First-principles data

ordered In0.5Ga0.5N (#166); HSE06@PBE; calculated energy band gap: 1.57 eV [experiment: In0.5Ga0.5N (alloy, wurtzite, P63mc): band gap = 1.75 eV (film, 295 K, optical absorption)]
zinc-blende BeS (#216); HSE06; calculated energy band gap: 4.07 eV [experiment: band gap = 5.5 eV]
BN (F-43m); GW (G0W0 from PBE); calculated energy band gap: 6.06 eV [experiment: band gap = 6.2 eV (cubic, indirect)]
KYS2 (#166); PBEsol; calculated energy band gap: 2.17 eV [experiment: KYS2 (R-3m): band gap = 4.01 eV (doped, band edge in photoluminescence excitation)]
CsK2Bi (#225); PBE0@PBE; calculated energy band gap: 1.50 eV
KSnAs (#186); PBEsol; calculated energy band gap: 0.39 eV [experiment: optical gap = 0.65 eV (from a Tauc plot for an indirect gap, at an unstated temperature, by diffuse reflectance)]
antifluorite Li2Te, +2.4% uniaxial strain along [111]; vdW-DF; calculated energy band gap: 3.10 eV
Sr2ZnN2 (#139); HSE06@PBE; calculated energy band gap: 1.69 eV
C (Fd-3m), -0.8% uniaxial strain along [001]; GW (G0W0 from PBE); calculated energy band gap: 5.27 eV [experiment: unstrained C (diamond, Fd-3m): band gap = 5.4 eV (298 K)]
half-Heusler ScNiSb (#216); HSE06; calculated energy band gap: 0.42 eV [experiment: band gap = 0.38 eV (Arrhenius fit of resistivity)]
SrSi2 (P6/mmm); r2SCAN; calculated energy band gap: 0.00 eV [experiment: SrSi2 (P4332): band gap = 0.04 eV (polycrystal, electrical transport)]
3C-SiC (F-43m), +2% uniaxial strain along [110]; HSE06; calculated energy band gap: 2.05 eV [experiment: unstrained SiC (3C, zincblende, F-43m): band gap = 2.4 eV (298 K)]
ordered AlP0.5Sb0.5 (#115), +1.5% uniaxial strain along [001], other dimensions held; PBEsol; calculated energy band gap: 0.54 eV
Al3N2P (#156); WC; calculated energy band gap: 0.00 eV
CuRhO2 (#12); HSEsol; calculated energy band gap: 2.26 eV [experiment: CuRhO2 (R-3m): optical gap = 1.9 eV (roughly, at an unstated temperature, by diffuse reflectance, on a powder)]
ordered In0.5Ga0.25Al0.25N (#111); B3LYP; calculated energy band gap: 2.30 eV
rhombohedral KO3Nb (#160); GW (G0W0 from PBE); calculated energy band gap: 3.48 eV
ZrSiO4 (I41/amd), at 10 GPa; HSE06@PBE; calculated energy band gap: 7.12 eV [experiment: ZrSiO4 (body-centred tetragonal, I41/amd) at ambient pressure: band gap = 6.5 eV (approximate experimental value)]
MgZn2Se3 (#119); TPSS; calculated energy band gap: 1.90 eV
rutile MgF2 (#136), at 4 GPa; GLLB-SC; calculated energy band gap: 12.88 eV [experiment: MgF2 (P42/mnm) at ambient pressure: band gap = 12.2 eV]
Cu3Pt (#225); r2SCAN+SOC; calculated energy band gap: 0.00 eV [experiment: Cu3Pt (disordered fcc (A1), Fm-3m): band gap = 0 eV (metallic, no gap)]
NbC2 (#191), on the lattice of NbB2; r2SCAN; calculated energy band gap: 0.00 eV
3R-CuInO2; PBEsol; calculated energy band gap: 0.40 eV
NiTi2 (#164); r2SCAN; calculated energy band gap: 0.00 eV